formula & symmetry & case & method & calculated band gap [eV] & expt. \\
\hline
sphalerite-type cadmium(II) selenide & - & - & DD-r2SCANH & 1.63 & band gap 1.7 eV (zincblende, 300 K) \\
CuAl2-type Ta2Ni & I4/mcm & - & GGA-PBEsol & 0.00 & band gap 0 eV (C16, a metal, no gap) \\
MnFeNi$_{4}$Si$_{2}$ & P4/mmm & - & HSE & 0.00 & - \\
Ru3As2 & P-3m1 & - & HSE & 0.00 & - \\
molybdenum monophosphide (MoP) & P6$_{3}$/mmc & - & r²SCAN & 0.00 & MoP (P-6m2): band gap 0 eV (a metal, no gap) \\
Zr$_{4}$MnFe$_{3}$ & P4/mmm & - & BEEF-vdW & 0.00 & - \\
Hf$_{6}$FeSe$_{2}$ & P$\bar{6}$2m & - & HSE & 0.00 & - \\
IrRh$_{2}$Al$_{3}$ & P4/mmm & - & HSE & 0.00 & - \\
Nb6TeS & Pm-3 & 1 + 1 superlattice & LDA & 0.00 & - \\
La2SeSF2 & P21/m & 2 + 2 superlattice & WC & 1.18 & - \\
VMoNi$_{4}$ & Pmmn & 2 + 2 superlattice & LDA & 0.00 & - \\
Ba$_{2}$Au$_{2}$GaSn & P2$_{1}$/c & 2 + 2 superlattice & HISS & 0.00 & - \\